Computed values

α-PbO2-type SnO2 / PBEsol / ΔHf: -1.8 eV per atom [experiment: SnO2 (P42/mnm): formation enthalpy = -577.6 kJ/mol (298 K)]
Mo3S4Te2 (Cm, no. 8) / PBE+D3(BJ) / mean interlayer distance: 6.330 Å
α-PbF2 / PBEsol / average volume per atom: 16 Å³ per atom [experiment: volume = 16.01 Å³/atom (diffraction)]
NbSTe, two-dimensional (2D) nanosheet / r2SCAN (remark: doubtful: the average over energy may be far from the value at the Fermi level itself, and can even change the other way) / density of states N(E) averaged over approximately EF ± 0.4 eV: 0.728 states/eV per atom
AuCu3-type LaBi3(111) slab, film thickness 11.6 Å / vdW-DF2 / density of states N(E) averaged over approximately EF ± 0.2 eV: 0.749 states/eV per atom
CsErS4 (P4/nbm, no. 125) / r2SCAN (remark: not the ground state) / maximum local spin moment: 2.921 μ_B
MoSeTe (Pm, no. 6), two-dimensional (2D) nanosheet, number of layers: 1 / LDA / calculated Eg: 1.3 eV
Co (Fm-3m), (111) surface, 16.0 Å film / PBEsol / average nearest-neighbor distance ⟨dNN⟩: 2.419 Å / film thickness measured between the outermost atomic centers: 13.95 Å / closest atom–atom distance: 2.401 Å
In2NP (R3m, no. 160) / PBE / a: 3.878 Å / c-axis lattice parameter: 19.36 Å
InGa2P2Sb (I-4m2) / PBEsol (remark: doubtful: the gap is so narrow that the bands may be crossed or inverted) / calculated smallest valence-to-conduction band gap at the same k-point: 0.065 eV
La4Y2O9 (P-1), neutral Y vacancy, 30-atom cell / PBEsol / average outward displacement of the defect's nearest neighbors: 0.357 Å / maximum host-atom displacement: 0.842 Å
BaPbV2Se6 (P-6m2) / PW91 (remark: doubtful: it includes the strain energy of another functional's geometry) / mixing energy relative to BaVSe3 and PbVSe3 in the P63/mmc structure: 4.349 meV/atom
AgAl(11-20) slab (R-3m, no. 166), film thickness 5.8 Å / WC / work function φ: 3.9 eV
Hf6C5 (C2/m, no. 12) / PBE / density of states N(E) averaged over approximately EF ± 0.4 eV: 0.231 states/eV per atom
HfTaSi2(11-20) slab (R-3m, no. 166), film thickness 3.7 Å / PET-OMat-S (machine-learned potential) / surface energy σ: 1.7 J m⁻²
zinc-blende InSb (F-43m), (110) surface, 7.0 Å film / BLYP / VBM depth below vacuum: 4.4 eV [experiment: ionisation energy = 4.77 eV (single crystal, (110) face, 300 K, p-type, 5e14 cm-3, photoelectric emission)]